Crystal, Symmetry, System, Theory, Remark, Result, experimental value
tetragonal Sr₂Nb₅O₉, P4/mmm, -, r²SCAN, -, E_surf for the lowest-energy termination of the most easily formed face 0.92 J/m²; work function ϕ of the energetically favoured termination of the easiest-to-form crystal face 2.99 eV, -
Bi2TeS5, Cmcm, -, r²SCAN+rVV10, -, exfoliation energy 25.0 meV/Å^2; exfoliation energy per unit area without the van der Waals term 13.82 meV/Å^2, -
cubic BaSrZnWO₆, F4̄3m, -, r²SCAN, -, crystal density 7.28 g cm⁻³; energy relative to competing phases 13 meV atom⁻¹; cohesion energy 5.71 eV/atom, -
cubic WMo₃, Fm3̄m, H at an interstitial site (Hᵢ), r²SCAN, in a cell of 16 atoms, Eb of one added H atom -0.58 eV; volume change on inserting one H atom 3.0 Å³, -
orthorhombic Ir₂ZrSi, Pnma, -, r²SCAN, -, bulk modulus 245 GPa, -
perovskite SrTaO2N, I4/mcm, -, HSE06, -, formation energy -2.4 eV/atom, -
monoclinic lithium tetrafluoroantimonate(III), P2₁/c, -, G0W0 with spin-orbit coupling, -, calculated VBM–CBM gap 8.5 eV, -
Na2GeO3, Cmc21, -, HSE06, -, calculated VBM–CBM gap 4.9 eV, -
orthorhombic Ti₂GaGe₃(110) surface, Amm2, -, r²SCAN, -, vacuum work function 4.3 eV, -
geikielite (magnesium titanium trioxide), -, -, HSE06, -, mean atomic volume 10 A^3/atom, volume 10.25 Å³/atom (diffraction)
triclinic Fe₃Al₃Ge₂(012̄) surface, P1̄, -, r²SCAN, -, surface energy σ 1.2 J/m², -
BaAs2S4, P21/c, -, HSE06, -, calculated lowest direct bandgap 2.53 eV; calculated band gap including spin-orbit coupling 2.43 eV, -